Q: What does EAM (force field) give for β1-Cu3Al (Fm-3m) ((111) in-plane biaxial strain of -1%)?
A: The volume is 13.0 Å³/atom.

Task: estimate the PET-OMAD-S+D3(BJ) (machine-learned potential) result for γ-ZnCl2.
Answer: volume 22.6 Å³/atom
In experiments on ZnCl2 (P21/c), the volume is 25.10 Å³/atom (diffraction).

Q: What does r2SCAN give for ScPdSi (P6_3/mmc)?
A: The volume is 16.5 Å³/atom.

Q: What does r2SCAN+SOC give for CsRbTeF6 (P3) (-0.5% biaxial strain in the (0001) plane)?
A: The volume is 18.7 Å³/atom.

Task: estimate the r2SCAN+rVV10 result for TiNbNi2Zn2 (P-3m1) (-2% uniaxial strain along [1-100]).
Answer: volume 13.1 Å³/atom

Task: estimate the rev-vdW-DF2 result for Sb4Se3 (R-3m) (uniaxially strained by -1% along [1-100]).
Answer: volume 29.2 Å³/atom

Task: estimate the GFN1-xTB (tight binding) result for Sn5Si3 (Amm2).
Answer: volume 28.6 Å³/atom

Task: estimate the r2SCAN+D3(BJ) result for LiTaIrAl (F-43m).
Answer: volume 14.2 Å³/atom

Q: What does optB88-vdW give for CaGe2Ir2 (I4/mmm)?
A: The volume is 19.1 Å³/atom.

Task: estimate the r2SCAN+rVV10+SOC result for Pb4S3Te (C2/m).
Answer: volume 27.8 Å³/atom

Task: estimate the r2SCAN result for Sr2Ca4Te3Se3 (C2/m).
Answer: volume 31.0 Å³/atom

Task: estimate the r2SCAN result for Rh2PdAuNi4Ge4 (I4mm) ((001) in-plane biaxial strain of +1.6%).
Answer: volume 13.7 Å³/atom

Task: estimate the r2SCAN+D4 result for In5Al3As4Sb4 (R3m).
Answer: volume 29.3 Å³/atom

Task: estimate the PBEsol result for In5GaAs2Sb4 (C2) ((001) in-plane biaxial strain of +1.5%).
Answer: volume 31.8 Å³/atom

Task: estimate the r2SCAN result for LaNbS4 (I41/a).
Answer: volume 25.1 Å³/atom

Q: What does SevenNet-0 (machine-learned potential) give for ZrPtAl (P6_3/mmc)?
A: The volume is 17.5 Å³/atom.

Q: What does r2SCAN+D3(BJ) give for YHBrI (P6_3mc) (uniaxially strained by +1% along [0001])?
A: The volume is 24.6 Å³/atom.

Task: estimate the SevenNet-0 (machine-learned potential) result for LaPt2Si2 (I4/mmm).
Answer: volume 18.6 Å³/atom

Q: What does SG4 give for Mg2Au2Ga (C2/m)?
A: The volume is 18.6 Å³/atom.

Q: What does r2SCAN give for BePb4S5 (Immm)?
A: The volume is 23.9 Å³/atom.

Q: What does MS-PBEl give for MgCu2SnTe4 (P-42m)?
A: The volume is 30.1 Å³/atom.

Task: estimate the OFR2 result for ZrNbV4 (F-43m).
Answer: volume 15.5 Å³/atom

Task: estimate the r2SCAN+D3(BJ) result for HgI (I4/mmm).
Answer: volume 40.3 Å³/atom
When it is measured, the volume is 34.92 Å³/atom (150 K, diffraction).

Task: estimate the PBEsol result for CdZnSe2 (Pmn2_1).
Answer: volume 25.1 Å³/atom